We ran diffusion Monte Carlo on cohesion (with LDA's fixed nodes, against r2SCAN) on Cs2Rb5O2Br3 in I4/mmm and found that its DMC correction to E_coh is 0.08 eV atom⁻¹.

We ran r2SCAN+U on SrMnO3 in Pm-3m and found that its highest magnetic moment on any atom is 2.51 μB, its magnetic polarization J is 0.00 T and its energy advantage of parallel spin alignment over the best alternative arrangement is -75 meV per magnetic atom. As measured, it has an ordered moment of 2.6 μB (for Mn, 77 K, neutron diffraction).

When the (21-30) surface of Hf3Nb2Ga3 in P63/mcm is calculated with r2SCAN meta-GGA, the E_surf is 2.4 J m⁻².

We ran r2SCAN+rVV10, harmonic on Sr2(CN2)F2 in P-3m1 and found that its lowest Γ-point optical phonon frequency (r2SCAN, negative if imaginary) is 68 cm-1, its ω_max(Γ) (r2SCAN, no LO-TO splitting) is 2120 cm-1, its r2SCAN frequency of the softest cell-doubling mode (imaginary shown as negative) is -5 cm-1 and its highest phonon frequency calculated with r2SCAN is 2185 cm-1.

When Ba2S3 in C2/m is calculated with HSE06 hybrid DFT, the calculated bandgap is 2.6 eV.

When Fe8Co2Ga in C2/m is calculated with r2SCAN meta-GGA, the compression modulus is 175 GPa.

We ran r2SCAN+rVV10 on As2Te2S in R-3m and found that its ρ is 5.66 g/cm3, its energy relative to competing phases is 31 meV/atom and its cohesive energy is 2.88 eV atom⁻¹.

When rhombohedral lithium tin trichloride (LiSnCl3) in R3c is calculated with AFQMC on cohesion (with the RPA's size correction), the cohesive energy from auxiliary-field quantum Monte Carlo is 3.39 eV atom⁻¹ and the ratio of the correlation contribution to the total cohesive energy is 34.9 %.

When triclinic C4F12P2 in P-1 is calculated with r2SCAN+rVV10, the ΔE_f is -1.5 eV atom⁻¹.

When chalcopyrite zinc silicon arsenide is calculated with r2SCAN meta-GGA, the energy liberated on incorporation of O2 is 8.62 eV per molecule and the first-step O2 uptake by mass is 13.2 %.

We ran r2SCAN meta-GGA on trigonal As2Be2Ca in P-3m1 and found that its shear modulus is 55 GPa and its modulus of elasticity is 132 GPa.

When the (111) facet of antifluorite potassium oxide is calculated with r2SCAN meta-GGA, the E_surf is 0.2 J m⁻².

We ran r2SCAN meta-GGA on the (20-1) facet of monoclinic ordered BeGeAs1.5P0.5 in C2 and found that its E_surf is 1.0 J m⁻².

We ran r2SCAN+rVV10 on triclinic AgBi2F12 in P-1 (remark: the magnetic order is undecided) and found that its magnetic moment is 0.1 μB/atom.

When tetragonal Ga3Mn2 in P4/m is calculated with PBEsol+DMFT at 600 K with a fixed double counting, paramagnetic, the gap in the paramagnetic DMFT spectral function is 0.0 eV, the highest DMFT-calculated instantaneous local moment along the quantization axis is 3.16 μB and the long-time μ_loc (DMFT) is 2.83 μB.

We ran r2SCAN+U on monoclinic Fe5O8Si in P21/c and found that its compression modulus is 176 GPa.

When SiSeS in P21/c is calculated with HSE06 hybrid DFT, the calculated direct gap E_g^dir is 3.72 eV and the calculated energy gap including spin-orbit interaction is 3.69 eV.

When the (11-1) facet of monoclinic AlKO3Rb2 in C2/m is calculated with r2SCAN meta-GGA, the ionization potential is 2.9 eV.

We ran r2SCAN+rVV10 on the (001) facet of tetragonal AgAsIn2Te2 in I-4m2 and found that its ionization potential is 5.0 eV.

We ran r2SCAN meta-GGA on tetragonal BaNa2O7Ta2 in I4/mmm and found that its magnetic moment is 0.0 μB/atom.

When kurgantaite SrCaB5O9Cl·H2O is calculated with r2SCAN meta-GGA, the magnetic moment is 0.0 μB/atom.

When tetragonal HfSbTe in P4/nmm is calculated with r2SCAN meta-GGA, the ρ is 9.42 g/cm3, the cohesive energy is 4.25 eV atom⁻¹ and the density of states at the Fermi level is 0.433 per eV per atom.

We ran r2SCANh on orthorhombic sodium monouranate (Na2UO4) in Pccn and found that its calculated direct gap E_g^dir is 3.39 eV, its ρ is 5.60 g/cm3 and its energy relative to competing phases is 36 meV/atom. Measurements on Na2UO4 (orthorhombic, Fmmm) find a density of 5.51 g/cm³.

When hexagonal actinium nitride (AcN) in P63mc is calculated with r2SCAN+rVV10, for one domain at 0 K, the magnitude of d_33 along [001] is 67.1 pC/N.

When Ba3Hf2O7 in I4/mmm is calculated with HSE06 hybrid DFT, the calculated direct gap E_g^dir is 5.29 eV and the calculated energy gap including spin-orbit interaction is 5.17 eV.

We ran DFT (PBEsol) on BaFeO3 in Pm-3m and found that its shear modulus is 101 GPa and its modulus of elasticity is 251 GPa.

We ran rev-vdW-DF2 on BiTeSe4 in P2/m and found that its cell volume per atom is 28 Å³ per atom.

We ran r2SCAN meta-GGA on the (001) facet of tetragonal Ga3K2 in I4/mmm (a different cut) (remark: may be polar) and found that its E_surf is 0.4 J m⁻².

We ran derived from AFQMC on cohesion (with the RPA's size correction) on tetragonal BCu2InS4 in I-42m and found that its correlation contribution to E_coh is 1.84 eV atom⁻¹.

We ran HSE06 hybrid DFT on tetragonal ordered In0.75Ga0.25Sb in I-42m and found that its calculated bandgap is 0.4 eV.

We ran r2SCAN+DMFT at 600 K with a fixed double counting on cubic AlFe2Mo in Fm-3m and found that its percentage of magnetic-ion-derived states at the poorer edge of the DMFT gap E_g, reported as 0 if E_g is zero or set by a wide band is 0.00 %.

We ran r2SCAN meta-GGA on MnTi3Se6 in R-3 and found that its ΔE_f is -1.3 eV atom⁻¹.